First-principles data

compound	symmetry	system	functional	remark	result	observed
WIn<sub>2</sub>AsO<sub>8</sub>	#65	-	GGA-PBEsol	-	energy of formation -1.65 eV per atom	-
CaEuPdPtGe6	Amm2	-	r²SCAN	-	net moment 0.68 μB per atom	-
CoNi<sub>2</sub>	#139	-0.5% (001) biaxial strain	r²SCAN	-	strain normal to the (001) plane 0.511 %	-
Zn<sub>3</sub>STe<sub>2</sub>	#44	-	GGA-PBEsol	-	volume 24.7 Å³ per atom	-
Ba<sub>2</sub>SrZr<sub>3</sub>O<sub>9</sub>	#156	-	HSE06	-	calculated band gap 4.79 eV	-
TiPtS<sub>2</sub>Se<sub>2</sub>	#8	-	PET-MAD-S 1.6+D3(BJ) (machine-learned potential)	-	shear modulus (Hill average) 23.79 GPa; Young's modulus (Hill average) 59.81 GPa; Poisson's ratio (Hill average) 0.257	-
Hf8CN	Fm-3m	-	TPSS	doubtful: it includes the strain energy of another functional's geometry	energy of formation -0.53 eV per atom	-
SrRh2Sb2	P3221	-	GGA-PBEsol	without LO-TO splitting	top optical phonon 282 cm⁻¹	-
anatase TiO<sub>2</sub>	#141	applied [100]–[001] shear of +3%	GGA-PBEsol	-	lowest optical phonon at the zone centre (negative if imaginary) 134.3 cm⁻¹; lattice thermal conductivity across the c axis at 300 K 10.37 W/(m K)	TiO2 (I41/amd): thermal conductivity 13.9 W/(m K) (film, 345 nm, in the basal plane, 295 K, beam-offset time-domain thermoreflectance)
KHf<sub>2</sub>N<sub>3</sub>	#164	-	vdW-DF-cx	-	energy of formation -1.61 eV per atom	-
BeCuAlSe3	Cm	-	GGA-PBEsol	doubtful	hole mass (harmonic mean over directions) 0.831 m_e	-
RuNiAl<sub>2</sub>	#65	-	r²SCAN	-	electron-phonon coupling constant λ 0.100; electrons' mean free path at 300 K 33.82 nm	-
VBiO<sub>5</sub>	#15	-	rSCAN	doubtful: it includes the strain energy of another functional's geometry	energy of formation -1.62 eV per atom	-
Al<sub>2</sub>S<sub>3</sub>	#60	fixed Ga<sub>2</sub>S<sub>3</sub> cell	r²SCAN	without LO-TO splitting	top optical phonon 411 cm⁻¹	-
BaNaN	I4mm	-	HSE06	-	mean electron mass 0.22 electron masses	-
ordered AlSBr<sub>0.25</sub>Cl<sub>0.25</sub>I<sub>0.5</sub>	#1	-	HSE06+D3(BJ)	-	bulk modulus 16 GPa	-